| Formula | Space group | Case | Theory | Remark | Result | experimental value |
|---|---|---|---|---|---|---|
| alpha-CuInSe$_2$ | - | 0.5 GPa | DFT (LDA) | without LO-TO splitting | highest zone-center phonon frequency 223 cm-1 | CuInSe2 (I-42d) at ambient pressure: highest zone-centre phonon = 212 cm⁻¹ (unpolarised far-infrared reflectivity) |
| monoclinic Pt1 Se4 V1 | P2/m, No. 10 | - | DFT-HSE06 | - | calculated band gap 0.00 eV | - |
| WV$_3$Si$_2$Ge$_2$ | Pm | applied [010]–[100] shear of +3% | DFT-r2SCAN | - | calculated band gap 0.00 eV | - |
| TiZr$_2$O$_6$ | C222 | - | optB88-vdW | - | calculated band gap 4.11 eV | - |